TaNbO₅ in I4mm, No. 107 was studied in HSE06@PBE, where its calculated direct gap Eg,dir equals 3.168 eV.
Nb₂Si₃C₅ in R3m, No. 160 (uniaxial [0001] strain of -1%) was studied in DFT (PBEsol), where its average DOS within approximately ±0.2 eV of the Fermi level equals 0.354 states/eV per atom, its elastic strain energy equals 1.200 meV atom⁻¹ and its stress along the uniaxial loading direction (positive for tension) equals -3.263 GPa.
Within DFT (PBE), Ga₇Sb₆As in R3m, No. 160 is found to have a mean atomic volume of 29.1 Å³/atom.
Within DFT (PBEsol), rutile-type silicon dioxide (under an applied pressure of 4 GPa) is found to have a calculated Eg of 5.59 eV. When SiO2 (P42/mnm) at ambient pressure is measured, the optical gap is 8.75 eV (single crystal, 290 K, optical absorption threshold).
Within PET-OMAD-S (machine-learned potential), Cd₃Zn₃S₅Se in Cm, No. 8 (+0.5% isotropic strain within the (001) plane) is found to have a mean atomic volume of 22.5 Å³/atom.
Within SevenNet-0 (machine-learned potential), GaAlN₂ in P3m1, No. 156 is found to have a bulk elastic modulus of 187 GPa.
olivine LMP (-1.2% isotropic strain within the (001) plane) was studied in DFT (PBE), where its maximum first-shell P–neighbour separation r_max equals 1.571 Å and its strain component in the direction normal to (001) equals 0.723 %.
LaCeO₃ in P3m1, No. 156 (+1.6% isotropic strain within the (0001) plane) was studied in DFT (PBEsol) (remark: doubtful: the gap is so narrow that the bands may be crossed or inverted), where its calculated Eg equals 0.03 eV.
A nanosheet of Sc₂SeTe₂ was studied in DFT (PBE), where its formation energy equals -1.32 eV per atom.
Within CHGNet 0.3.0 (machine-learned potential), yttrium(III) oxide in P4̄2₁c, No. 114 (+2.4% biaxial (110) strain at constant perpendicular cell length) is found to have an elastic strain energy of 11.07 meV atom⁻¹ and an average in-plane stress (σxx + σyy)/2 (tensile > 0) of 3.834 GPa.
Within DFT (r2SCAN), RbAgO in I4/mmm, No. 139 (input structure in space group I4̄) is found to have a ΔE (vs. I4/mmm phase) of 0.00 meV atom⁻¹.
Within TPSS, DyPtBi in F4̄3m, No. 216 (+3.6% isotropic strain within the (001) plane) is found to have a magnetic moment of 1.61 μ_B/atom.
PtCoO₂ in R3̄m, No. 166 (-1.5% isotropic strain within the (0001) plane) was studied in DFT (PBE) (remark: doubtful), where its average DOS within approximately ±0.2 eV of the Fermi level equals 0.221 states/eV per atom.
ReSnS₂Te₂ in Imm2, No. 44 was studied in DFT (PBEsol), where its formation energy equals -0.25 eV per atom.
Within r²SCAN+rVV10, BiCoO₂S in P4mm, No. 99 (remark: doubtful: it includes the strain energy of another functional's geometry) is found to have a formation energy of -0.91 eV per atom.
AuInO₂ in R3̄m, No. 166 (keeping the AgInO₂ lattice) was studied in PBEsol+D3(BJ), where its average DOS within approximately ±0.2 eV of the Fermi level equals 0.182 states/eV per atom and its ⟨vF⟩ equals 2.041 10⁵ m/s.